TaV₂MoO₆ (No. 146), at 7.5 GPa | PBEsol+SOC (remark: doubtful) | net magnetic moment: 0.30 μB/atom
Ga₄BAs₅ (No. 119), +2% strain along [100], no Poisson relaxation | HSE (remark: without LO-TO splitting) | highest zone-center phonon frequency: 579 cm-1
Sr₃Sc₂O₅Te (No. 123) | r²SCAN | volume: 17.4 Å³/atom
NbNO (I41md) | MS0 | volume: 13.2 Å³/atom; vs experiment: NbNO (P21/c): volume 10.65 Å³/atom (diffraction)
CdSnAsSb (No. 160), uniaxial strain ∥ [0001]: +1.5% | PBEsol+D3(BJ) | density of states within about 0.2 eV of the Fermi level: 0.082 states/eV per atom | energy relative to the unstrained cell: 1.312 meV/atom | uniaxial stress, positive in tension: 0.990 GPa
NbAu₂ (No. 191), at 8 GPa | GGA-PBEsol | density of states within about 0.2 eV of the Fermi level: 0.302 states/eV per atom | mean Fermi velocity: 6.503 10⁵ m/s
MgCeSn (No. 139) | WC | formation energy: -0.48 eV/atom
Zr₆PtAl₂ (No. 189) | PET-OMAD-S (machine-learned potential) | bulk modulus: 102 GPa